formula; symmetry; system; functional; theoretical band-gap energy [eV]; measured
HfZrSeS₃; -; freestanding sheet; HSE; 1.66; -
MgO (magnesium oxide); -; -; GW (G₀W₀@PBEsol); 6.94; band gap 7.8 eV
TaMoTe₄ (tantalum molybdenum telluride); -; freestanding sheet; PBEsol+SOC; 0.00; -
tetragonal Mg₂SO; P4/mmm; (110)-oriented surface, 4.9 Å slab; PBE0@PBE; 5.17; -